Simulation summary

tetragonal ordered K1.5Rb0.5S in P-4m2, at 0.5 GPa by PET-OMat-S (machine-learned potential) (remark: without LO-TO splitting) → highest phonon wavenumber at q = 0 (without LO–TO splitting) 183 cm-1
GaScAl3N5 in P1 by PET-MAD-S 1.6 (machine-learned potential) → bulk modulus B 186 GPa
rhombohedral NaNCO in R3m by DFT-r2SCAN → electron band mass 0.63 m0
hexagonal WC in P-6m2, +2.25% shear strain between [0001] and [11-20] by DFT-r2SCAN → average nearest-neighbour interatomic distance 2.179 Å, minimum distance from W to its nearest neighbors 2.179 Å, maximum first-shell bond length around tungsten 2.221 Å
InAl5As6 in C222 by PET-OMat-S+D3(BJ) (machine-learned potential) → bulk modulus B 70 GPa
hexagonal LaZnSi in P6_3/mmc by DFT-PBEsol → stiffness matrix element C33 122.2 GPa, stiffness matrix element C44 63.77 GPa, VRH Poisson's ratio 0.207, polycrystalline longitudinal sound velocity 5.293 km s⁻¹, polycrystalline transverse sound velocity 3.217 km s⁻¹, Debye temperature (elastic) 379.2 K
monoclinic As2SSe2 in C2/m by HSE06+D3(BJ) → calculated minimum direct band gap 1.189 eV
BaPtF6 in R-3m by DFT (LDA) → mean atomic volume 13.3 A^3/atom
tetragonal BaMgPt2Al in I-4m2 by SCAN → formation energy -1.01 eV/atom
tetragonal Fe5NiGa2 in I4/mmm by PET-OMat-S (machine-learned potential) (remark: doubtful: the cell and its end members may not have kept one structure) → formation energy referenced to the Pm-3m phases of Fe3Ga and Ni3Ga 12.64 meV/atom
tetragonal SiC in P4_2/mnm, -2% uniaxial strain along [100] by DFT-r2SCAN → energy difference ΔE with respect to the unstrained lattice 4.685 meV/atom, uniaxial normal stress (compression negative) -6.853 GPa
tetragonal Mo3Rh2Cu3 in P-4m2 by DFT-r2SCAN → ρ(300 K) 32.9 uOhm cm
rhombohedral GeAs2S4 in R-3m by r2SCAN+rVV10 → electron band mass 0.24 m0
trigonal RuW2AlN4 in P3m1 by DFT-r2SCAN → average DOS within approximately ±0.2 eV of the Fermi level 0.535 states/eV per atom
rhombohedral Ba2LaPt3Sn3 in R32 by MS-PBEl (remark: doubtful: the cell and its end members may not have kept one structure) → formation energy referenced to the P-6m2 phases of BaPtSn and LaPtSn 45.96 meV/atom
orthorhombic V5Ge in Cmmm, at 15 GPa by DFT-PBEsol → lowest optical phonon frequency at Γ (imaginary shown as negative) 136.8 cm-1
cubic Rh2CuGe in Fm-3m by rMS-RPBEl → average DOS within approximately ±0.2 eV of the Fermi level 0.378 states/eV per atom, average band velocity magnitude at E_F 5.333 10⁵ m/s
zinc-blende BeSe by r2SCAN+D3(BJ) (remark: without LO-TO splitting) → highest phonon wavenumber at q = 0 (without LO–TO splitting) 505 cm-1 [measured: BeSe (F-43m): highest zone-centre phonon = 501 cm⁻¹ (film, Raman scattering)]
rhombohedral Hf2BSe in R3m, on the lattice of Hf2CSe by DFT-r2SCAN → ρ(300 K) 29.2 uOhm cm
trigonal ZrGe2O6 in P-31m by MACE-MPA-0 (machine-learned potential) → stiffness matrix element C44 122.9 GPa, VRH Poisson's ratio 0.273, polycrystalline longitudinal sound velocity 7.603 km s⁻¹, polycrystalline transverse sound velocity 4.246 km s⁻¹, Debye temperature (elastic) 635.1 K
trigonal Ta3NbV2C6 in P3m1 by DFT-HSE06 → average DOS within approximately ±0.4 eV of the Fermi level 0.305 states/eV per atom
hexagonal BaAuSi in P6_3/mmc by vdW-DF3-opt2 → formation energy -0.61 eV/atom
rhombohedral MgCu2S2 in R-3m, on the lattice of MgCu2Se2 by DFT-HSE06 → calculated energy band gap 1.35 eV
tetragonal AgCuHgSnTe4 in I-4, at 6 GPa by DFT-r2SCAN (remark: doubtful: the gap is so narrow that the bands may be crossed or inverted) → calculated minimum direct band gap 0.016 eV